Computed values

We ran HSE06 on KYTe2 (R-3m) and found that its calculated band gap is 2.0 eV.
We ran r²SCAN+rVV10 on K2Hg (P63/mmc) and found that its calculated band gap is 0.0 eV.
We ran HSE06 on GeSb2Se4 (R3m) and found that its calculated band gap is 0.3 eV.
We ran r²SCANh on PdIn14Ge6S28 (P-1) and found that its calculated band gap is 1.2 eV.
We ran r²SCAN+rVV10 on RbKTi4W10Bi2 (P4/nmm) and found that its calculated band gap is 0.0 eV.
We ran r²SCAN on ZrRh2 (Pnma) and found that its calculated band gap is 0.0 eV.
We ran HSE06 on In2Ga3AlAs6 (Pmn2_1) and found that its calculated band gap is 1.2 eV.
We ran PBE0 on Na2LaAcO2N2H2 (C2/m) and found that its calculated band gap is 4.1 eV.
When YMnBi2 (P6_3/mmc) is calculated with r²SCAN, the calculated band gap is 0.0 eV.
When In2Si2O7 (P2_1/c) is calculated with r²SCANh, the calculated band gap is 4.5 eV.
When AgFeSe2 (phase not stated) is measured, the band gap is 0.3 eV. We ran HSE06 on AgFeSe2 (Ibam) and found that its calculated band gap is 1.8 eV.
When NdPmF6 (P321) is calculated with HSE06 (remark: 4f levels left out), the calculated band gap is 10.0 eV.
When Na2Ti4O9 (P2_1/m) is calculated with r²SCAN, the calculated band gap is 3.5 eV.
When BaMoS4 (C2/m) is calculated with vdW-DF3-opt2, the calculated band gap is 1.0 eV.
When Co16Si15As (R3) is calculated with r²SCAN, the calculated band gap is 0.0 eV.
We ran HSE06 on Li3ScO3 (R-3) and found that its calculated band gap is 6.5 eV.
When PbSnP4N8 (Cm) is calculated with HSE06, the calculated band gap is 3.8 eV.
We ran HSE06 with spin-orbit coupling on AgCd2GaSe2S2 (Cm) and found that its calculated band gap is 1.0 eV.
When Mg31SnTe24S8 (Cmm2) is calculated with HSEsol, the calculated band gap is 1.2 eV.
We ran r²SCAN+rVV10 on SrBi (P-62m) (spin-restricted) and found that its calculated band gap is 0.0 eV.
In the lab, Cd0.5Zn0.5S0.5Se0.5 (wurtzite, P63mc) shows a band gap of 2.43 eV (film, 300 K, optical transmission). We ran DD-r²SCANH with spin-orbit coupling on CdZnSeS (Pca2_1) and found that its calculated band gap is 2.7 eV.
We ran HSE06 on LaAcAl2O6 (Fm-3m) and found that its calculated band gap is 5.2 eV.
We ran r²SCAN on Al3NbO4(PO4)2 (P-1) and found that its calculated band gap is 4.1 eV.
We ran r²SCAN on LuYO3 (P63cm) and found that its calculated band gap is 3.7 eV.